Simulation summary

With r²SCAN, we obtain for Rb2KCoF6 (Immm) (bands: r2scan) a width W of the frontier d bands of 2.79 eV, a strongest hopping in the frontier d bands of 0.019 eV and a spread of the frontier d orbitals' levels of 2.65 eV. With r²SCAN, we obtain for La2Ni2O5 (I4/mmm) a density of 7.19 g/cm³, an energy above competing phases of 179 meV/atom, a cohesive energy of 5.87 eV/atom and a states at Fermi level of 0.20 per eV per atom. Calculations on CsKPtP2 (Pc) with r²SCAN yield a density of 3.84 g/cm³, an energy above competing phases of 119 meV/atom, a cohesive energy of 3.37 eV/atom and a states at Fermi level of 0.57 per eV per atom. Calculations on Fe3O4 (Pmma) with r2SCAN+U yield a volume of 11.0 Å³/atom. In the lab, Fe3O4 (Fd-3m) shows a volume of 10.50 Å³/atom (diffraction). With r²SCAN, we obtain for ZnMn2Se3 (Imm2) a largest atomic moment of 4.25 μB, a magnetisation of 0.00 T and a lead of parallel spins over the best other order of -100 meV per magnetic atom. With r²SCAN, we obtain for Cs3TeI (R3c) a density of 3.15 g/cm³, an energy above competing phases of 78 meV/atom and a cohesive energy of 2.49 eV/atom. Calculations on Li3NbO4 (P-43m) with r²SCAN yield a magnetic moment of 0.00 μB/atom. With r2SCAN+rVV10, we obtain for CdSiP2 (I-42d) a bulk modulus of 86 GPa. Experiment gives it a bulk modulus of 97 GPa (chalcopyrite). Calculations on NaDyS2 (R-3m) with r2SCAN+rVV10 (remark: 4f levels left out) yield a calculated band gap of 2.60 eV. Calculations on Li4CaMgO4 (P-3m1) with r²SCAN yield a volume of 9.4 Å³/atom. Calculations on KTiO(BO3) (P3) with r²SCAN yield a calculated least direct gap of 3.76 eV. Calculations on NaMn3Nb4O12 (Im-3) with PBE+U yield a density of 5.26 g/cm³ and a states at Fermi level of 0.30 per eV per atom. Calculations on orthorhombic MgSiN2 (Pna21) with HSE06 yield a magnetic moment of 0.00 μB/atom. Calculations on Pb2InIBr4 (I4/mcm) with r2SCAN+rVV10 yield a calculated band gap of 2.12 eV. Calculations on Bi4Al3I13 (Cm) with HSE06 yield a calculated least direct gap of 1.78 eV. With r2SCAN+rVV10, we obtain for MnS (P4/nmm) a density of 3.69 g/cm³ and a cohesive energy of 4.29 eV/atom. In the lab, MnS (cubic) shows a density of 3.99 g/cm³ (298 K). In the lab, MnS (phase not stated) shows a cohesive energy of 185 kcal/mol (four-coordinate structure).